{"formula": "KTaF6", "sg": "R-3m", "xc": "DFT-HSE06", "remark": "doubtful: it includes the strain energy of another functional's geometry", "energy per atom referenced to the R-3 structure [meV atom⁻¹]": 31.22}
{"formula": "In3Al2P2Sb3", "sg": "R3m", "case": "+1.5% (0001) biaxial strain", "xc": "SevenNet-0 (machine-learned potential)", "remark": "without LO-TO splitting", "highest phonon wavenumber at q = 0 (without LO–TO splitting) [1/cm]": 415}
{"formula": "CsRbLa2O4", "sg": "P-6m2", "case": "+1.5% (0001) biaxial strain", "xc": "r²SCAN+D3(BJ)", "E_strain [meV atom⁻¹]": 5.421, "half-trace of the in-plane stress tensor (compression negative) [GPa]": 2.817}
{"formula": "LiAgB2O4", "sg": "I-4", "xc": "DFT-PBEsol", "average electron effective mass [m₀]": 0.55}
{"formula": "ordered Ga0.625Sc0.375N", "sg": "P3m1", "case": "at the lattice parameters of Ga5Al3N8", "xc": "DFT-PBEsol", "lowest optical phonon frequency at Γ (imaginary shown as negative) [1/cm]": 26.43, "average high-frequency dielectric constant": 6.174, "mean long-wavelength refractive index": 2.485, "n_e − n_o": -0.002}
{"formula": "InSbV2O8", "sg": "P2", "xc": "DFT-r2SCAN", "E_f [eV atom⁻¹]": -2.1}
{"formula": "anti-CdI2-type Ti2O", "sg": "P-3m1", "case": "-1% uniaxial strain parallel to [1-100]", "xc": "r²SCAN+D3(BJ)-ATM", "N(E) within ~0.2 eV of E_F [states/eV per atom]": 0.323, "mean Fermi speed [10⁵ m/s]": 4.231, "E_strain [meV atom⁻¹]": 1.162, "uniaxial stress σ (positive in tension) [GPa]": -3.025}
{"formula": "Ga5AlPN5", "sg": "P3m1", "xc": "PET-OMat-S (machine-learned potential)", "V/N [Å^3/atom]": 13}
{"formula": "MgCd2Se3", "sg": "P63mc", "xc": "rSCAN", "E_f [eV atom⁻¹]": -1.0}
{"formula": "ordered WGe0.5Si1.5", "sg": "P4/mmm", "xc": "DFT (LDA)", "E_f [eV atom⁻¹]": -0.3}
{"formula": "MgTa2O6", "sg": "P42/mnm", "xc": "RS-DDH", "calculated E_g^dir [eV]": 4.959, "experimental value": "band gap = 4.28 eV (absorption edge in optical transmission)"}
{"formula": "BaLu3", "sg": "P4/mmm", "xc": "DFT-HSE06", "remark": "doubtful: it includes the strain energy of another functional's geometry", "E_f [eV atom⁻¹]": 0.2}